- GeSi3O8 in No. 115: DFT-PBE V/N 18.2 Å³ per atom
- SnZrPb2O6 in No. 160, under biaxial strain of -0.8% in the (0001) plane: MACE-MPA-0 (machine-learned potential) total energy per atom referenced to zero strain 1.495 meV/atom, direction-averaged in-plane stress σ_ip (positive for tension) -2.043 GPa
- Al2In2PAs3 in No. 160: CHGNet 0.3.0 (machine-learned potential) V/N 21.0 Å³ per atom
- Hf3W3Sb2 in R32, on the lattice of Ti3W3Sb2: DFT (LDA) DOS near E_F (about ±0.2 eV) 0.391 states/eV per atom
- Nb2TiHfSi4 in No. 6, under biaxial strain of +1.5% in the (100) plane: DFT-PBEsol V/N 15.7 Å³ per atom
- Sn2PbBaO6 in No. 44: MACE-MPA-0 (machine-learned potential) (remark: without LO-TO splitting) top zone-centre optical mode 642 cm^-1
- Bi3GaBr3 in Pm-3m: PET-OMat-S (machine-learned potential) formation energy per atom -0.22 eV atom⁻¹
- In2O3 in No. 12: DFT-PBE (remark: doubtful) V/N 14.4 Å³ per atom [measured: In2O3 (R-3c): volume = 12.61 Å³/atom (diffraction)]
- KCsGe2Br6 in No. 6, uniaxial strain ∥ [100]: -1%: DFT-PBEsol total energy per atom referenced to zero strain 0.165 meV/atom, applied uniaxial stress (σ > 0 for tension) -0.132 GPa
- Al4NPAs2 in R3m: PET-MAD-S 1.6 (machine-learned potential) V/N 18.9 Å³ per atom
- Ge4Se3S in No. 6: rev-vdW-DF2 V/N 22.8 Å³ per atom
- ScAlNb2O8 in C222, +2.4% biaxial strain in the (010) plane: DFT (r2SCAN) computed lowest direct bandgap 2.256 eV
- vacancy-ordered double perovskite SnK2Br6 in No. 225, (001) biaxial strain, ε_∥ = +1.5%, ε_⊥ = 0: DFT (LDA) computed band gap 0.88 eV
- NbPbO3 in No. 221: DFT (LDA) bulk elastic modulus 211 GPa
- InS, nanosheet: DFT-PBEsol IP 6.34 eV
- Ni4B3 in C2/c, -1% biaxial strain in the (001) plane: DFT-PBE V/N 8.5 Å³ per atom [measured: unstrained Ni4B3 (C2/c): volume = 8.52 Å³/atom (diffraction)]